Simulation summary

formula & symmetry & lab value & method & calculated Eg (direct) [eV] \\
\hline
MgZnGa4O8 & R3m & MgZnGa4O8 (alloy, Fd-3m): band gap 4.75 eV (optical absorption) & DFT-HSE06 & 4.031 \\